Simulation summary

## HfSe8Zr3 (space group Pmm2), 2D form, layer number N = 1
HSE06@PBE results
theoretical smallest direct gap: 1.926 eV

## CoGePdSi (space group P4mm)
MACE-MPA-0 (machine-learned potential) results
shear modulus (Hill average): 44.33 GPa
Young's modulus (Hill average): 120.8 GPa
elastic constant C11: 165.6 GPa
elastic constant C12: 145.5 GPa
elastic constant C13: 111.1 GPa
elastic constant C33: 268.0 GPa

## Ge2SeTe (space group Cm), antimony-for-tellurium substitution, 11.1% Sb doping
LDA results
theoretical widest gap near the Fermi level: 0.308 eV
theoretical gap between filled and empty levels: 0.000 eV

## Cd3SeTe2 (space group C2), neutral tellurium antisite on the cadmium site (next to 2 Se and 2 Te), 24-atom host supercell, chemical potentials taken from the elemental phases
optB88-vdW results
remark: doubtful: it includes the strain energy of another functional's geometry
formation energy: 1.92 eV

## SSb2SeTe (space group R3m), 2D form, layer number N = 1
r2SCAN+rVV10 results
remark: doubtful
electron affinity: 4.46 eV

## HfTaNbC3 (space group I4mm), (110) surface, 9.0 Å film
r2SCAN+D3(BJ)-ATM results
density of states within about 0.2 eV of the Fermi level: 0.227 states/eV per atom

## S2Sn (space group I-42d)
r2SCAN+D3(BJ) results
theoretical smallest direct gap: 2.099 eV
experiment: S2Sn (P-3m1): smallest direct gap = 2.88 eV (optical measurement)

## MgO2Pb(100) slab (space group P4/nmm), d_slab = 9.6 Å
GGA-PBE results
mean distance to the nearest neighbour: 2.101 Å
distance between the film's outermost nuclei: 9.099 Å
shortest distance between two atoms: 1.892 Å

## SrCaScRuO6 (space group R3)
SevenNet-l3i5 (machine-learned potential) results
energy of mixing from Sr2ScRuO6 and Ca2ScRuO6 in the R-3 structure: 7.233 meV/atom

## CaBe2Ge2 (space group P4/nmm), Zr substituting for Ca, 1 in 8
GGA-PBE results
density of states within about 0.4 eV of the Fermi level: 0.197 states/eV per atom

## Hg2MgS2Se(100) slab (space group I-4m2), d_slab = 4.2 Å
GGA-PBEsol results
mean distance to the nearest neighbour: 2.450 Å
distance between the film's outermost nuclei: 3.013 Å
shortest distance between two atoms: 2.383 Å

## Al2As3Ga (space group P3m1), neutral arsenic vacancy (next to 3 Al and 1 Ga), +1% equibiaxial strain in (0001) ∥ cubic {111}, supercell size: 54 atoms
HSE06 results
theoretical gap between filled and empty levels: 0.234 eV
largest spin moment on one atom: 0.184 μB